Simulation summary

## cassiterite (tin dioxide), at a pressure of 8 GPa
PBE results
theoretical electronic band gap: 1.06 eV
measured: SnO2 (rutile, P42/mnm) at ambient pressure: band gap = 3.8 eV (powder, UV-vis-NIR diffuse reflectance)

## AlB2-type titanium diboride
PET-OMat-S (machine-learned potential) results
frequency of the lowest Γ-point optical mode (negative values denote imaginary frequencies): 501.4 cm-1

## LaSc3As4 (Pm-3m)
PET-OMAD-S (machine-learned potential) results
average volume per atom: 22.5 Å3/atom

## tetragonal PbTiO3 (P4mm), +2% biaxial strain in the (001) plane, other dimensions held
PBEsol results
theoretical minimum vertical band gap: 2.293 eV

## rock-salt SrSe (Fm-3m)
PET-MAD-S 1.6 (machine-learned potential) results
average volume per atom: 30.8 Å3/atom
measured: volume = 30.23 Å³/atom (diffraction)

## bcc molybdenum, at a pressure of 15 GPa
MACE-MPA-0 (machine-learned potential) results
average volume per atom: 15.0 Å3/atom
measured: Mo (Im-3m) at ambient pressure: volume = 15.57 Å³/atom (diffraction)

## AgCuAl2 (P3m1)
PBEsol results
average volume per atom: 15.0 Å3/atom

## AlB2-type TaB2 (P6/mmm), +3.6% shear strain between [1-100] and [0001]
PBEsol results
average DOS within approximately ±0.2 eV of the Fermi level: 0.318 states/eV per atom
average electron speed at the Fermi level: 8.864 10⁵ m/s
ħω_p (directional average): 9.071 eV
directionally averaged resistivity–mean free path product: 5.840 10⁻¹⁶ Ω m²
strain energy: 8.439 meV/atom
shear stress component: 8.276 GPa

## ZrNb2CN2 (I4/mmm)
PBEsol results
frequency of the lowest Γ-point optical mode (negative values denote imaginary frequencies): 135.9 cm-1

## hcp yttrium, under biaxial strain of +1.5% in the (0001) plane, other dimensions fixed
PBEsol results
in-plane ρλ product: 15.07 10⁻¹⁶ Ω m²
ρλ along the c-axis: 6.309 10⁻¹⁶ Ω m²
strain energy: 4.231 meV/atom
average in-plane stress (tensile positive): 1.448 GPa

## B2NP (P-4m2), ε_[001] = +0.5%, uniaxial
HSE06@PBE results
theoretical electronic band gap: 1.39 eV

## cubic aluminum arsenide, under biaxial strain of +1.6% in the (111) plane
PBE results
hole conductivity effective mass (directional harmonic mean): 0.228 m0